{"formula": "Mn2Fe5Be6", "sg": "R-3m", "xc": "PBEsol", "cell volume per atom [A^3/atom]": 9.0}
{"formula": "palladium titanium oxide (PdTi3O8)", "sg": "P2/m, No. 10", "xc": "HSE06", "calculated E_g (direct) [eV]": 1.75, "theoretical density [g cm⁻³]": 5.08}
{"formula": "barium hafnium selenide (Ba3HfSe5)", "sg": "P4/ncc, No. 130", "xc": "r2SCAN", "heat of formation [eV atom⁻¹]": -2.08}
{"formula": "iron ruthenium oxide (Fe2RuO6)", "sg": "P42/mnm, No. 136", "xc": "r²SCAN+U", "bulk elastic modulus [GPa]": 200}
{"formula": "copper cobalt selenide (CuCoSe2)", "sg": "P-42m, No. 111", "xc": "r2SCAN", "heat of formation [eV atom⁻¹]": -0.25}
{"formula": "C2SO4F4(30-2)", "sg": "P21/c, No. 14", "xc": "r²SCAN+rVV10", "specific surface energy [J m⁻²]": 0.13}
{"formula": "Fe4Be23B4", "sg": "R-3m", "xc": "r2SCAN", "theoretical density [g cm⁻³]": 3.34, "cohesion energy [eV atom⁻¹]": 4.29, "density of states at the Fermi level [per eV per atom]": 0.10}
{"formula": "BNO4", "sg": "P21", "case": "(101) surface", "xc": "r²SCAN+rVV10", "specific surface energy [J m⁻²]": 0.11}
{"formula": "Sr2HgPb intermetallic", "sg": "P4/mmm, No. 123", "xc": "r2SCAN", "cell volume per atom [A^3/atom]": 33.1}
{"formula": "cesium gallium antimonide (Cs6GaSb3)", "sg": "P21/m, No. 11", "xc": "an optimally tuned hybrid (PBE-based)", "tuned SR EXX fraction [%]": 26.7, "spread of the Wannier function used for tuning [Å²]": 5.19}
{"formula": "BaRu2O5", "sg": "P63mc", "xc": "r2SCAN", "theoretical density [g cm⁻³]": 6.73, "ΔE vs. competing phases [meV/atom]": 35, "cohesion energy [eV atom⁻¹]": 5.30}
{"formula": "Fe3SI4", "sg": "P1, No. 1", "xc": "r²SCAN+U+rVV10", "site magnetic moment (max.) [Bohr magnetons]": 3.44, "saturation magnetisation μ_0M_s [T]": 0.00, "energy gain of the FM state over the most stable alternative spin configuration [meV per magnetic atom]": -56}
{"formula": "9R-barium ruthenate", "sg": "R-3m, No. 166", "xc": "r2SCAN", "remark": "the magnetic order is undecided", "net magnetization [μB/atom]": 0.13, "expt.": "BaRuO3 (3C cubic perovskite, Pm-3m): saturation moment per atom 0.16 μB"}
{"formula": "Au2CmBr5", "sg": "I4/m, No. 87", "xc": "r²SCAN+rVV10", "calculated energy gap [eV]": 1.28}
{"formula": "titanium tantalum nitride (Ti5Ta4N7)", "sg": "R-3m, No. 166", "xc": "r2SCAN", "modulus of rigidity [GPa]": 150.1, "Young's modulus (Y) [GPa]": 385}
{"formula": "potassium tin niobium nitride (KSnNb2N5)", "sg": "Pna21, No. 33", "case": "ISPIN = 1", "xc": "r2SCAN", "heat of formation [eV atom⁻¹]": -0.63}
{"formula": "LiBeTiF7", "sg": "P213", "xc": "r²SCAN+U", "heat of formation [eV atom⁻¹]": -3.50}
{"formula": "platinum gold zirconium oxide (PtAu2ZrO5)", "sg": "Pm, No. 6", "xc": "r2SCAN", "site magnetic moment (max.) [Bohr magnetons]": 0.43, "saturation magnetisation μ_0M_s [T]": 0.02, "absolute value of the spin polarization at E_F [%]": 47, "energy gain of the FM state over the most stable alternative spin configuration [meV per magnetic atom]": -9}
{"formula": "bismuth niobate (BiNbO4)", "sg": "P3, No. 143", "xc": "r2SCAN", "cell volume per atom [A^3/atom]": 21.0, "expt.": "BiNbO4 (P-1): volume 13.55 Å³/atom (diffraction)"}
{"formula": "Zr3O7", "sg": "P21/c", "xc": "r²SCAN+rVV10", "cell volume per atom [A^3/atom]": 12.0}
{"formula": "TmFePd6 intermetallic", "sg": "P4/mmm, No. 123", "xc": "r2SCAN", "theoretical density [g cm⁻³]": 11.56, "ΔE vs. competing phases [meV/atom]": 19, "density of states at the Fermi level [per eV per atom]": 0.46}
{"formula": "scandium titanium oxide (ScTi3O6)", "sg": "P-62m, No. 189", "xc": "r²SCAN+U", "net magnetization [μB/atom]": 0.00}
{"formula": "zirconium cobalt gallium silicide (Zr3Co3GaSi2)", "sg": "Pnma, No. 62", "case": "(121) slab", "xc": "r2SCAN", "specific surface energy [J m⁻²]": 2.17}
{"formula": "MnFeIr", "sg": "Cmcm", "xc": "r2SCAN", "heat of formation [eV atom⁻¹]": -0.21}